At the r2SCAN+D3(BJ) level, ZrW₂S₅Te (P3m1, No. 156) shows a formation energy of -0.97 eV/atom.
According to DFT-r2SCAN, the gallium tin bismuth arsenide Ga₂Sn₄BiAs (Aem2, No. 39) (+3.6% (001) biaxial strain, out-of-plane dimension fixed) has a mean distance to the nearest neighbour of 2.758 Å, a shortest distance from Ga to its first shell of neighbours of 2.697 Å and a longest distance from Ga to its first shell of neighbours of 2.755 Å.
At the SevenNet-l3i5 (machine-learned potential) level, the silver indium telluride AgInTe₂ (Pca2₁, No. 29) shows a transverse speed of sound in a polycrystal of 1.295 km/s and an elastic Debye temperature of 132.8 K. Measurements on AgInTe2 (chalcopyrite, I-42d) find a Debye temperature of 156 K (calorimetric, 0 K value, low-temperature specific heat). Measurements on AgInTe2 (diamond-like, I-42d) find a transverse speed of sound of 1.516 km/s (ceramic, ultrasonic resonance interference).
At the DFT-r2SCAN level, the Ni-Cu compound Ni₂Cu₇ (Immm, No. 71) shows a density of states within about 0.2 eV of the Fermi level of 0.666 states/eV per atom, a shear modulus (Hill average) of 63.77 GPa, a Young's modulus (Hill average) of 170.8 GPa, a Poisson's ratio (Hill average) of 0.340, a longitudinal speed of sound in a polycrystal of 5.316 km/s and a transverse speed of sound in a polycrystal of 2.620 km/s.
According to rVV10, C₇H₈O₂Te (P1̄, No. 2) (uniaxial strain ∥ [010]: -0.75%) has a calculated smallest direct gap of 1.851 eV.
According to DD-PBE0, the cesium chromium selenide CsCrSe₂ (R3̄m, No. 166) has a net magnetic moment of 0.75 μB/atom.
According to SevenNet-0 (machine-learned potential), NbScCaBaO₆ (R3, No. 146) has a bulk modulus of 132 GPa.
According to DFT (LDA), naphthalene (C₁₀H₈) (at a pressure of 0.5 GPa) (remark: doubtful) has a hole mass (harmonic mean over directions) of 2.559 m_e.
At the HSE12s level, Ag₂Ca₂STeF₂ (P4mm, No. 99) shows a calculated smallest direct gap of 1.792 eV.
At the DFT (LDA) level, the tin platinum sulfide Sn₂PtS₆ (P3̄m1, No. 164) shows a hole mass (harmonic mean over directions) of 2.115 m_e.
According to r2SCANh, AlGa₃TeSe₃ (P3m1, No. 156) ((0001) plane strained biaxially by +1%) has a calculated band gap of 1.28 eV.
At the HSEsol level, the Ti-Ir compound TiIr (P4/mmm, No. 123) (uniaxial strain ∥ [110]: +0.8%) shows a calculated band gap of 0.00 eV. When unstrained TiIr (phase not stated) is measured, the band gap is 0 eV (a metal, no gap).